Simulation summary

DFT-r2SCAN predicts that Si incorporated on the O sublattice in rhombohedral Ca4 Ir1 O6 (#167) (1 out of 24) has a lattice constant a of 9.219 Å, a lattice constant c of 11.45 Å, a mean distance from the doped site to its nearest neighbour of 1.671 Å and a change in volume per atom of 2.607 %. DFT-r2SCAN predicts that tetragonal Hf2 Ni1 (#140) has a lattice constant a of 6.375 Å and a lattice constant c of 5.234 Å. Measurements on it find a = 6.405, c = 5.252 Å (diffraction).